| compound | symmetry | system | functional | remark | result | expt. |
|---|---|---|---|---|---|---|
| WPCl | - | 2D sheet, under an in-plane biaxial strain of +1% | PET-OMAD-S (machine-learned potential) | - | lowest Γ-point phonon frequency excluding acoustic modes (imaginary reported as negative) 200.3 1/cm | - |
| CuSn | Pm3̄m, cubic | - | DFT (PBE) | - | density 7.923 g/cm3; average nearest-neighbour interatomic distance 2.917 Å; a 3.368 Å; average of the 8 shortest interatomic distances from the Sn site 2.917 Å | - |
| Sr3TiMoO7 | I4mm | - | DFT (PBEsol) | - | ΔE_f -2.92 eV/atom | - |
| YSbTeSe | R3m, rhombohedral | - | DFT (PBEsol) | - | calculated VBM–CBM gap 0.00 eV | - |
| PbHfO3 | Pbam | -1% uniaxial strain along [010] | DFT (PBE) | - | cell volume per atom 14.3 Å3/atom | unstrained PbHfO3 (Pbam): volume = 14.10 Å³/atom (100 K, diffraction) |
| alpha-AuO₂F₆ | - | 1.5 GPa | r²SCAN+rVV10 | doubtful: the average over energy may be far from the value at the Fermi level itself, and can even change the other way | DOS within ~0.2 eV of E_F 0.734 states/eV per atom | - |
| HfZrC2 | P4/mmm | - | LAK | - | ΔE_f -1.02 eV/atom | - |
| Mn₂AuZn | P4/mmm, tetragonal | - | DFT-LDA | doubtful: it includes the strain energy of another functional's geometry | ΔE_f 0.26 eV/atom | - |
| rock-salt AlSb | Fm-3m | - | DFT (PBEsol) | - | DOS within ~0.2 eV of E_F 0.567 states/eV per atom; Fermi-surface average of v_F 8.938 10⁵ m/s | - |
| CoPdNi | P3m1, trigonal | (112̄0)-plane biaxial strain: -1% | DFT (PBE) | - | a 2.618 Å; unit-cell edge length c 6.233 Å; density 9.967 g/cm3; average nearest-neighbour interatomic distance 2.491 Å; shortest bond length from Ni to its first coordination sphere 2.427 Å; distance from nickel to the furthest atom in its first coordination sphere 2.659 Å | - |
| Cu2O | Pn-3m | -3% uniaxial strain along [111] | DFT (PBEsol) | - | a 4.247 Å; density 6.210 g/cm3; average nearest-neighbour interatomic distance 1.839 Å; shortest bond length from O to its first coordination sphere 1.837 Å; distance from oxygen to the furthest atom in its first coordination sphere 1.841 Å; ⟨ε_⊥⟩ 1.417 % | unstrained Cu2O (Pn-3m): a = 4.27 Å; unstrained Cu2O (cubic, Pn-3m): density = 6 g/cm³ (298 K) |
| InGa4P5 | I-4 | - | DFT (PBE) | - | calculated VBM–CBM gap 1.64 eV | - |
| InAl₂Sb₃ | P3m1, trigonal | - | DFT (PBEsol) | - | cell volume per atom 31.8 Å3/atom | - |
| ordered W₀.₈₇₅Mo₀.₁₂₅ | C2/m, monoclinic | (001)-plane biaxial strain: -1.2% | r2SCAN meta-GGA | - | DOS within ~0.2 eV of E_F 0.429 states/eV per atom; strain energy 8.265 meV atom⁻¹; average of the two in-plane principal stresses (tension taken as positive) -7.075 GPa | - |
| WSSe | P6̄m2, hexagonal | (0001)-plane biaxial strain: -2% | PBE+D3(BJ) | - | static k value 12.7 | - |
| ScLuAl₂O₆ | I4̄2m, tetragonal | - | DFT (PBEsol) | - | hole effective mass m_h* harmonically averaged over directions 1.113 m_0 | - |
| ordered In₀.₅Ga₀.₅Te | - | 2D sheet | HSEsol | doubtful | EA 4.06 eV | - |
| GaAl3Sb2As2 | R3m | - | PBE0 | - | calculated VBM–CBM gap 1.20 eV | - |
| ZrSiO₄ | P2₁, monoclinic | - | optB86b-vdW | doubtful | electron effective mass m* 1.54 m_0 | - |
| Mn₂NCl | P3m1, trigonal | with the lattice vectors of Co₂NCl | MS2 | - | net magnetization 0.97 Bohr magnetons per atom | - |
| BAlPSb | R3m, rhombohedral | 4 GPa | rSCAN | - | DOS within ~0.2 eV of E_F 0.278 states/eV per atom | - |
| RuCoNiSi₆ | P3m1, trigonal | - | PET-OMat-S (machine-learned potential) | - | G_VRH 39.73 GPa; E_VRH 109.6 GPa; C11 194.4 GPa; C12 116.5 GPa; C13 131.3 GPa; C33 220.5 GPa | - |
| ordered SnS₀.₅Se₀.₅ | Pmn2₁, orthorhombic | ε_[001] = -0.5%, uniaxial | vdW-DF-C09 | doubtful | electron effective mass m* 0.22 m_0 | - |
| rocksalt CdTe | - | (001)-plane biaxial strain: -3% | MACE-MPA-0 (machine-learned potential) | - | strain energy 15.26 meV atom⁻¹; average of the two in-plane principal stresses (tension taken as positive) -3.047 GPa | - |
| Bi2Sb4Se3Te6 | - | sheet, +2% biaxial strain in its plane | DFT (PBEsol) | - | VBM depth below vacuum 5.28 eV | - |
| rhombohedral In₂O₃ | - | (0001)-plane biaxial strain: +2.4% | DFT (PBE) | - | hole effective mass m_h* harmonically averaged over directions 2.622 m_0; strain energy 13.04 meV atom⁻¹; average of the two in-plane principal stresses (tension taken as positive) 6.640 GPa | - |
| MnP-type NiSi | Pnma | +2% biaxial strain in the (001) plane | DFT (PBEsol) | - | cell volume per atom 12.0 Å3/atom | unstrained NiSi (Pnma): volume = 12.09 Å³/atom (diffraction) |
| fluorite ZrO₂ | - | - | GW (G₀W₀@PBE) | - | calculated VBM–CBM gap 4.80 eV | band gap = 5.8 eV (cubic fluorite, indirect) |
| ordered Hf₀.₅Zr₀.₅S₁.₅Se₀.₅ | P3m1, trigonal | - | r²SCAN+rVV10 | - | ΔE_f -1.80 eV/atom | - |
| SrSbSe2F | P4/nmm | +2.4% biaxial strain in the (001) plane | PBE+D3(BJ) | - | a 4.174 Å; unit-cell edge length c 13.95 Å; density 5.278 g/cm3; average nearest-neighbour interatomic distance 2.618 Å; shortest bond length from Sb to its first coordination sphere 2.544 Å; distance from antimony to the furthest atom in its first coordination sphere 2.544 Å | unstrained SrSbSe2F (P4/nmm): a = 4.193, c = 14.214 Å (powder diffraction) |
| InGaAlP₃ | P3m1, trigonal | - | PET-MAD-S 1.6 (machine-learned potential) | without LO-TO splitting | highest Γ-point phonon frequency 433 1/cm | - |
| ordered Sc₀.₆In₀.₂Al₀.₂N | I4mm, tetragonal | (110)-plane biaxial strain: +1% | PET-MAD-S 1.6+D3(BJ) (machine-learned potential) | - | strain energy 2.733 meV atom⁻¹; average of the two in-plane principal stresses (tension taken as positive) 3.900 GPa | - |